{"formula": "IrCuAl", "sg": "F-43m", "xc": "r2SCAN", "volume [Å³ per atom]": 15}
{"formula": "PtSeTe", "sg": "P3m1", "xc": "LDA (VWN)", "density of states at the Fermi level [states/eV per atom]": 0.359}
{"formula": "h-tungsten(VI) oxide", "sg": "P6/mmm", "xc": "PBE", "calculated smallest direct gap [eV]": 1.298, "experiment": "WO3 (P21/c): smallest direct gap = 3.5 eV (direct optical gap, photoelectrochemical)"}
{"formula": "Ti2CuAl", "sg": "P4/mmm", "case": "-1% equibiaxial strain in (001)", "xc": "PET-OMAD-S (machine-learned potential)", "volume [Å³ per atom]": 15}
{"formula": "alpha-Si3N4", "sg": "P31c", "case": "+1.6% biaxial strain in the (11-20) plane", "xc": "PET-MAD-S 1.6+D3(BJ) (machine-learned potential)", "energy relative to the unstrained cell [meV/atom]": 7.647, "mean in-plane stress, positive in tension [GPa]": 7.301}
{"formula": "ordered In0.25Ga0.75N", "sg": "Pm", "case": "-1% axial strain in the [010] direction", "xc": "PBE", "calculated smallest direct gap [eV]": 0.796, "experiment": "In0.25Ga0.75N (alloy, wurtzite, P63mc): band gap = 2.71 eV (film, spectroscopic ellipsometry)"}
{"formula": "ordered W0.75Mo0.25Te2", "sg": "P-6m2", "xc": "vdW-DF-cx", "remark": "doubtful", "hole mass (harmonic mean over directions) [m_e]": 0.508}
{"formula": "Nb2CAs MAX phase", "sg": "P6_3/mmc", "xc": "SCAN", "density of states within about 0.2 eV of the Fermi level [states/eV per atom]": 0.329}